Ta3Nb4P7 [C2/m] by PBEsol => average P-site bond length (6 nearest neighbors) 2.549 angstrom
SSeW, 2D form, +1.5% biaxial strain in its plane by PBEsol => average distance from each atom to its closest neighbor 2.453 angstrom, thickness t measured between outermost atomic centres 3.208 angstrom, shortest W nearest-neighbour distance 2.415 angstrom, d_max from W to its first coordination shell 2.527 angstrom
Li2NiO4Zr [C2/m] by PW91 (remark: doubtful) => CBM effective mass 2.34 m₀
Be3CdS3Se [P3m1] by LDA (remark: doubtful: it includes the strain energy of another functional's geometry) => ΔE_f -0.9 eV per atom
Cl8NW2 [P-1], +1% biaxial strain in the (001) plane by rev-vdW-DF2 (remark: doubtful) => density of states within about 0.4 eV of the Fermi energy 0.424 states/eV per atom
AgCo2Ir [P4/mmm] by PBE (remark: without LO-TO splitting) => highest phonon wavenumber at q = 0 (without LO–TO splitting) 228 cm^-1
B1 BaO by HSE06@PBE => calculated bandgap energy 3.5 eV [expt.: band gap 3.8 eV (cubic, 300 K)]
Ti7NbN8 [C2/m] by PBEsol => shortest N nearest-neighbour distance 2.078 angstrom, d_max from N to its first coordination shell 2.165 angstrom
Hf2ZrS6, sheet by PBEsol => E_vac − E_CBM 5.3 eV
IrMn2Pd [C2/m] by PBEsol => a 8.588 angstrom, cell parameter along the b axis 2.761 angstrom, c-axis lattice parameter 4.613 angstrom, ρ_calc 12.64 g/cm³, average distance from each atom to its closest neighbor 2.603 angstrom, lattice angle β of the conventional cell 101.0 deg
NbO8TaV2 [Pm], spins alternating (010) planes by r2SCAN+rVV10 (remark: doubtful: it includes the strain energy of another functional's geometry) => total energy referenced to the ferromagnetically initialised calculation 211.3 meV per V atom
chalcopyrite As2GeZn, -1.5% biaxial strain in the (110) plane by PBE+D3(BJ) => calculated direct gap E_g,dir 0.305 eV [expt.: unstrained As2GeZn (I-42d): band gap 1.15 eV]
CuO [P4_2/mmc], +1.5% biaxial strain in the (001) plane, other dimensions held by LDA => average distance from each atom to its closest neighbor 1.925 angstrom, shortest Cu nearest-neighbour distance 1.925 angstrom, d_max from Cu to its first coordination shell 1.925 angstrom
HfSi5N8 [Pm] by MACE-MPA-0 (machine-learned potential) => modulus of rigidity (Hill average) 75.01 GPa, VRH-averaged elastic modulus E 200.6 GPa, Hill-averaged Poisson ratio 0.337, isotropic aggregate V_P 8.291 km/s, polycrystalline transverse sound velocity 4.110 km/s, elastic Debye temperature θ_D 608.2 K
Al2As2InSb [P3m1] by vdW-DF-cx => atomic volume 27 Å^3/atom
Ba2O6ReW [Fm-3m] by SCAN => density of states within about 0.2 eV of the Fermi energy 0.349 states/eV per atom
HfO5W [Pm], +1.2% uniaxial strain along [001] by r2SCAN => a 3.870 angstrom, cell parameter along the b axis 3.782 angstrom, c-axis lattice parameter 6.608 angstrom, ρ_calc 7.682 g/cm³, average distance from each atom to its closest neighbor 1.889 angstrom, shortest Hf nearest-neighbour distance 1.964 angstrom
HfN5Nb2V2 [R3m] by PET-MAD-S 1.6 (machine-learned potential) => modulus of rigidity (Hill average) 101.7 GPa, VRH-averaged elastic modulus E 269.2 GPa, C11 356.7 GPa, C12 180.6 GPa, C13 206.7 GPa, C33 391.4 GPa
Ge2Ta [Fddd] by PBEsol => atomic volume 16 Å^3/atom [expt.: Ge2Ta (P6222): volume 15.79 Å³/atom (diffraction)]
CNNbZr [P4/mmm] by PBE => density of states within about 0.2 eV of the Fermi energy 0.371 states/eV per atom, average Fermi velocity 7.684 10⁵ m/s
Sr2ZrRuO6 [I4/m], +2.4% biaxial strain in the (001) plane by r2SCAN => total magnetic moment per atom 0.2 μB/atom
Co2Hf [Fd-3m], at 3 GPa by PW91 => density of states within about 0.2 eV of the Fermi energy 1.241 states/eV per atom
BaCaNb2O6 [Imm2] by MACE-MPA-0 (machine-learned potential) (remark: without LO-TO splitting) => highest phonon wavenumber at q = 0 (without LO–TO splitting) 625 cm^-1
Ba2NbO6Sn [P4/mmm] by PBEsol => ρ_calc 6.755 g/cm³, average distance from each atom to its closest neighbor 2.212 angstrom, a 4.147 angstrom, c-axis lattice parameter 8.323 angstrom, average Nb-site bond length (6 nearest neighbors) 2.036 angstrom